Simulation summary

We ran r²SCAN on B2 iron rhodium(2 1 1) surface and found that its surface formation energy is 2.34 J/m^2. When Ag5Li7O20Sc4Sn4(1 5 -3) surface (C2/m) is calculated with r²SCAN+rVV10 (remark: may be polar), the surface formation energy is 1.30 J/m^2. When LGSe (P3m1) is calculated with r²SCAN+rVV10, the volume is 22.9 A^3/atom. When LiGaSe2 (Pna21) is measured, the volume is 22.98 Å³/atom (diffraction). We ran r²SCAN+U, scaled to measurement on ilmenite-type zinc metatitanate (ion: Mn2+) and found that its E_em(Mn²⁺) from r²SCAN+U is 1.74 eV. We ran r²SCAN on GaTh2SiSe2 (Immm) and found that its calculated band gap E_g is 0.00 eV. We ran r²SCAN on orthorhombic erbium pentaphosphate and found that its density is 3.69 g/cm3 and its energy relative to competing phases is -15 meV atom⁻¹. We ran GGA-PBEsol on C8Nb3Sc6 (P-31m) and found that its density is 5.03 g/cm3 and its Fermi-level density of states is 0.35 per eV per atom. We ran r²SCAN on Ag32AuF40Li7(1 0 0) surface (P4) and found that its surface formation energy is 0.44 J/m^2. We ran DD-r²SCANH with spin-orbit coupling on cubic BaSnO3 (Pm-3m) and found that its bandgap difference (lowest direct − fundamental, DD-r2SCANH) is 0.38 eV. We ran r²SCAN+U on copper(II) chromate (Cmcm) and found that its largest atom-resolved magnetic moment is 0.68 Bohr magnetons, its μ_0M_s is 0.00 T and its energy by which FM order is favored over the best competing order is -6 meV per magnetic atom. When AsAu(1 0 2) surface (P4_2/mmc) (slab: large) is calculated with BEEF-vdW, on RPBE's structures, the ΔE_COOH* (BEEF-vdW) is -0.38 eV. When RhB (P63/mmc) is calculated with r²SCAN+rVV10, the density is 9.41 g/cm3, the energy relative to competing phases is -67 meV atom⁻¹, the E_coh is 6.50 eV/atom and the Fermi-level density of states is 0.13 per eV per atom. When copper in an interstitial position (Cu_i) in Ruddlesden–Popper O7Sr3Ti2 is calculated with r²SCAN, against HSE06's band edges, the depth of the deepest CTL from the closest band edge is 1.40 eV. When O6Si2Sn (C2) is calculated with HSE, the calculated band gap E_g is 5.31 eV. We ran r²SCAN+D4 on B10C10Li14Pt5(0001) surface (R-3m) and found that its work function φ is 5.70 eV. We ran r²SCAN on Hf4N5Ta (I4/mmm) and found that its magnetic moment is 0.00 μB per atom. When CsAg2VS4 (Ama2) is calculated with r²SCAN+rVV10, the magnetic moment is 0.00 μB per atom. We ran r²SCAN on the (01-1) surface of Zn4GaAl5Se12 (P1) and found that its surface formation energy is 0.44 J/m^2. When Ir5NaSi2Zr (P4/mmm) is calculated with r²SCAN, the magnetic moment is 0.00 μB per atom. When MgPt3SbTl (P6_3/mmc) is calculated with r²SCAN+rVV10, the ΔE_f is -0.44 eV/atom. We ran r²SCAN on N4Sn3Ti6 (P-6m2) and found that its magnetic moment is 0.00 μB per atom. We ran r²SCAN+U on HgMnO12Te3 (P2_1/c) (remark: the magnetic order is undecided) and found that its magnetic moment is 0.18 μB per atom. When CN3Ta4(10-10) surface (P6_3/mmc) is calculated with r²SCAN, the work function φ is 4.51 eV. We ran r²SCAN on a neutral Zn vacancy in ZnGeP2 (Pna21) and found that its change in total supercell magnetisation on introducing a vacancy is 0.50 Bohr magnetons. When Cu2HfSi2 (Cmcm) is calculated with r²SCAN, the magnetic moment is 0.00 μB per atom. We ran r²SCAN on Ga5O12Pu3 (Ia-3d) and found that its density is 8.62 g/cm3 and its E_coh is 5.53 eV/atom. When ZnInSbTe (Pmn21) is calculated with G0W0 from r²SCAN (with r²SCAN's spin-orbit coupling added), the calculated lowest direct energy gap at the G0W0 level including spin–orbit interaction is 0.95 eV and the calculated G0W0+SOC direct–fundamental gap difference is 0.00 eV. When Mg3N6Te2 (R-3) is calculated with r²SCAN+rVV10, the calculated min. direct gap is 2.52 eV. We ran r²SCAN on Au3NaO6Pt2(1 0 0) surface (C2/m) and found that its work function φ is 5.31 eV. We ran r²SCAN on As7CGeIn7S32(1 0 0) surface (P1) and found that its surface formation energy is 0.29 J/m^2. We ran r²SCAN+rVV10 on the (131) surface of Rb2VSe3 (Fmmm) and found that its surface formation energy is 0.23 J/m^2. We ran r²SCANh on Ac2AgLiO4 (P4/mmm) and found that its volume is 16.1 A^3/atom.